{"formula": "monoclinic ordered ZnS0.75Te0.25", "sg": "Cm", "xc": "DFT-r2SCAN", "calculated E_gap [eV]": 1.4}
{"formula": "orthorhombic PbGe3O8", "sg": "Cmmm", "xc": "HSE03", "calculated E_gap [eV]": 1.4}
{"formula": "tetragonal HfVO4", "sg": "P-4m2", "xc": "PBE+U", "calculated E_gap [eV]": 0.0}
{"formula": "rhombohedral Bi3AsS3", "sg": "R3m", "xc": "HSE06@PBE", "calculated E_gap [eV]": 1.6}
{"formula": "MgSiO3", "sg": "Cm", "case": "at 2.5 GPa", "xc": "HSE06@PBE", "calculated E_gap [eV]": 3.8, "measured": "MgSiO3 (enstatite, Pbca) at ambient pressure: band gap 8.8 eV (300 K, normal-incidence specular reflectance)"}
{"formula": "CsO", "sg": "Immm", "case": "+2% biaxial strain in the (100) plane", "xc": "GLLB-SC", "calculated E_gap [eV]": 4.8}
{"formula": "tetragonal K3Ta2NbO9", "sg": "P4/mmm", "xc": "HSE06@PBE", "calculated E_gap [eV]": 3.5}
{"formula": "cubic NiCo2Se4", "sg": "Fd-3m", "case": "-1% biaxial strain in the (001) plane", "xc": "DFT-r2SCAN", "calculated E_gap [eV]": 0.0}
{"formula": "tetragonal ordered Sc0.5Al0.5N", "sg": "P4/mmm", "xc": "DFT-PBEsol", "calculated E_gap [eV]": 0.6}
{"formula": "cubic SnTiO3", "sg": "Pm-3m", "xc": "DFT-HSE06", "calculated E_gap [eV]": 2.1, "measured": "SnTiO3 (R-3): band gap 1.82 eV (powder, diffuse reflectance)"}
{"formula": "orthorhombic ordered Al0.5Ga0.5P0.5As0.5", "sg": "Pmc21", "case": "+2.4% shear strain between [001] and [010]", "xc": "LAK", "calculated E_gap [eV]": 1.8}
{"formula": "hessite (silver telluride)", "case": "+3% shear strain between [010] and [100]", "xc": "DFT-r2SCAN", "calculated E_gap [eV]": 0.0, "measured": "Ag2Te (P21/c): band gap 0.03 eV (p-type sample, from transport analysis assuming acoustic phonon scattering (r = 0))"}
{"formula": "hexagonal ordered W0.5Mo0.5Te2", "sg": "P-6m2", "case": "+1.5% biaxial strain in the (0001) plane, other dimensions held", "xc": "optB88-vdW", "calculated E_gap [eV]": 0.6}
{"formula": "rhombohedral Li2BiNbO6", "sg": "R3", "xc": "HSE06@PBE", "calculated E_gap [eV]": 2.7}
{"formula": "tetragonal ordered Ba0.5Ca0.5Mo0.5W0.5O4", "sg": "I-4", "xc": "BLYP", "calculated E_gap [eV]": 3.6}
{"formula": "trigonal SrSiP2", "sg": "P3m1", "xc": "r²SCAN+rVV10", "calculated E_gap [eV]": 0.0}